First-principles data

compound & space group & system & method & EPC constant λ & expt. \\
\hline
SiB4As3 & P-43m & - & linear response in r2SCAN & 0.41 & - \\
B19 MoRh & - & spin-orbit: if heavy & linear response in r2SCAN & 0.62 & - \\
Li2Nb5Pd & P4/nmm & spin-orbit: if heavy & linear response in r2SCAN & 0.99 & - \\
Bi$_3$Na & No. 221 & - & linear response in PBEsol & 1.67 & - \\
CuNb$_3$ & No. 129 & spin-orbit: if heavy & linear response in r2SCAN & 0.75 & - \\
NdSiZn & No. 187 & - & linear response in r2SCAN & 0.46 & - \\
Sc6O5N & C2/m & spin-orbit: if heavy & linear response in r2SCAN & 0.52 & - \\
Ge$_2$Tc$_5$W$_2$ & No. 139 & - & linear response in PBEsol & 0.83 & - \\
Sc3Bi2Se & Fddd & - & linear response in r2SCAN & 0.28 & - \\
NbNi$_2$Zr$_3$ & No. 227 & spin-orbit: if heavy & linear response in r2SCAN & 1.16 & - \\
scandium monosulphide & No. 194 & spin-orbit: if heavy & linear response in r2SCAN & 0.54 & ScS (rocksalt, Fm-3m): electron–phonon coupling constant = 0.61 (ceramic, by McMillan's formula, specific heat with McMillan formula) \\
C$_4$NNb$_4$Ta & No. 12 & - & linear response in r2SCAN & 1.15 & - \\
L12 InZr$_3$ & - & - & linear response in r2SCAN & 0.43 & - \\
TiNb3 & Immm & spin-orbit: if heavy & linear response in r2SCAN & 1.57 & - \\
CrSi2-type niobium digermanide & - & spin-orbit: if heavy & linear response in r2SCAN & 0.75 & electron–phonon coupling constant = 0.51 (single crystal, by McMillan's formula, inverted McMillan equation) \\
AlLa$_3$ & No. 221 & - & linear response in PBEsol & 1.64 & electron–phonon coupling constant = 0.88 (single crystal, by McMillan's formula, McMillan equation) \\
S$_2$Sc$_3$Si & No. 71 & - & linear response in r2SCAN & 0.23 & - \\
Al$_5$Nb & No. 190 & spin-orbit: if heavy & linear response in r2SCAN & 0.94 & - \\
thorium dodecaboride & No. 225 & - & linear response in r2SCAN & 0.29 & - \\
orthorhombic ruthenium diboride & - & spin-orbit: if heavy & linear response in r2SCAN & 0.39 & electron–phonon coupling constant = 0.37 (polycrystal, by McMillan's formula, McMillan formula) \\
Zr6PbTe & Pm-3 & - & linear response in r2SCAN & 1.46 & - \\
Si$_3$Tc$_4$V & No. 140 & spin-orbit: if heavy & linear response in r2SCAN & 1.44 & - \\
C$_2$Cl$_2$Y$_3$ & No. 166 & spin-orbit: if heavy & linear response in r2SCAN & 0.33 & - \\
AlB2-type vanadium diboride & - & - & linear response in r2SCAN & 0.32 & - \\